rigid-ion Morse (force field) run on pyrite-type TiO2 (Pa-3) finished: volume per atom = 9.9 Å³/atom; vs lab value: TiO2 (P42/mnm): volume = 10.39 Å³/atom (diffraction)
SevenNet-l3i5 (machine-learned potential) run on In2Ga2AlSb5 (Imm2) finished: volume per atom = 32.4 Å³/atom
DFT (PBEsol) run on SrHfN2 (P4/nmm), at 20 GPa finished: volume per atom = 14.4 Å³/atom
r2SCAN+D3(BJ) run on GaZn (P-6m2), on the lattice of CdZn (remark: doubtful) finished: average Fermi velocity = 15.33 10⁵ m/s
vdW-DF-cx run on Ge6SiC5 (Cm) finished: density of electronic states g(E) within roughly 0.4 eV on either side of the Fermi level = 0.199 states/eV per atom
DFT (PBEsol) run on Co2IrAg (Pmm2) finished: magnetic moment per atom = 1.01 μ_B/atom
r2SCAN+D3(BJ) run on CdSn2ZnO4 (P4mm), at 2 GPa finished: lattice parameter a = 3.894 Å, unit cell dimension c = 7.609 Å, calculated density = 6.898 g/cc, nearest-neighbor distance averaged over all atoms = 2.129 Å, average of the 4 shortest interatomic distances from the Cd site = 2.220 Å
PET-OMat-S (machine-learned potential) run on Ge5HfN8 (I-4) finished: frequency of the lowest Γ-point optical mode (negative values denote imaginary frequencies) = 57.18 cm⁻¹
SevenNet-0+D3(BJ) (machine-learned potential) run on Cu2InAlO4 (C2/m), +1% uniaxial strain along [100] finished: volume per atom = 12.0 Å³/atom
SevenNet-l3i5 (machine-learned potential) run on TaTiNb2Cu4 (P4mm), at 16 GPa finished: volume per atom = 13.9 Å³/atom
GLLB-SC run on K2NiF4-type Sr2SnO4 (I4/mmm) finished: harmonic average of the effective mass of holes over crystal directions = 1.748 m_0
hybrid DFT (HSE06) run on ordered NbTe0.5Se0.5 (P3m1) finished: calculated E_gap = 0.00 eV